Computed values

DFT (LDA) run on Zr2Co3Si4 in Cmce, (110) surface, 4.8 Å film finished: density of states within about 0.2 eV of the Fermi level = 0.851 states/eV per atom
DFT-r2SCAN run on delafossite YCuO₂ in R-3m, lead at the yttrium position, 1 out of 7 finished: lattice constant a = 3.554 Å, lattice constant c = 17.16 Å, mean distance from the doped site to its 6 nearest neighbours = 2.449 Å, change in volume per atom = 1.975 %
DFT-r2SCAN run on monoclinic Mo₄CoNi₃Ge₄ in Pm finished: volume = 13.4 Å³ per atom
DFT-PBEsol run on tetragonal Ti₆RhCu in I4/mmm, (100) facet, 6.4 Å thick film finished: surface energy = 2.10 J/m²
DFT-r2SCAN run on tetragonal Zr₂TaRh in P4/mmm, (110) facet, 9.3 Å thick film finished: surface energy = 1.92 J/m²
r2SCAN+SOC run on orthorhombic LaSeCl in Pnma, (100) facet, 15.0 Å thick film (remark: doubtful: it includes the strain energy of another functional's geometry) finished: surface energy = 0.71 J/m²
DFT-PBEsol run on Sr3LaTaAl3O12 in Amm2, Ga substituting for Al (site 2 of 2), 1 in 6 finished: substitution energy = 3.17 eV
DFT (LDA) run on orthorhombic Zr₃ZnO in Cmcm, (110) facet, 6.5 Å thick film finished: work function = 2.87 eV
HSE12s run on monoclinic Rb₅Cl₄I in C2/m, (100) facet, 6.8 Å thick film finished: ionization potential = 5.84 eV
EAM (force field) run on tetragonal WPd₈ in I4/mmm finished: bulk modulus = 167 GPa
DFT-PBEsol run on NbMo4 in Fmmm, (010) surface, 4.5 Å film finished: surface energy = 2.88 J/m²
vdW-DF3-opt1 run on hexagonal Li₂NbVSe₄ in P-6m2, (11-20) facet, 6.8 Å thick film finished: work function = 4.60 eV
rSCAN run on rhombohedral LaTlSeTe in R3m, (11-20) facet, 4.5 Å thick film finished: electron affinity = 2.75 eV
DFT-r2SCAN run on rhombohedral Hf₂Nb₂WC₅ in R3m, oxygen at the carbon position (next to 3 Hf and 3 W), 1 out of 20 finished: density of states within about 0.4 eV of the Fermi level = 0.277 states/eV per atom
DD-r2SCANH run on rhombohedral Ni₂InTaO₆ in R3 finished: calculated widest gap near the Fermi level = 4.372 eV, calculated gap between filled and empty levels = 4.372 eV, largest spin moment on one atom = 1.724 μB
DFT-PBEsol run on monoclinic Zr₂Ni₇ in C2/m finished: formation energy = -0.46 eV per atom [measured: formation enthalpy = -413.4 kJ/mol (powder, calorimetry)]